Simulation summary

Crystal; Space group; Case; expt.; Theory; Volume [A^3/atom]
h-boron nitride; P6₃/mmc, no. 194; +2.4% uniaxial strain parallel to [11-20]; unstrained BN (P63/mmc): volume = 9.04 Å³/atom (diffraction); r²SCAN+rVV10; 9.1
tetragonal SrTiO₃ (strontium titanium oxide); P4mm, no. 99; -; SrTiO3 (Pm-3m): volume = 11.85 Å³/atom (diffraction); GGA-PBEsol; 11.8
orthorhombic HfTi₂Ta₃N₆; Pmm2, no. 25; -1.5% uniaxial strain parallel to [001]; -; GGA-PBE; 10.5
monoclinic LaLuTaNbO₈; P2, no. 3; (010) in-plane biaxial strain of -2%; -; MACE-MPA-0 (machine-learned potential); 13.0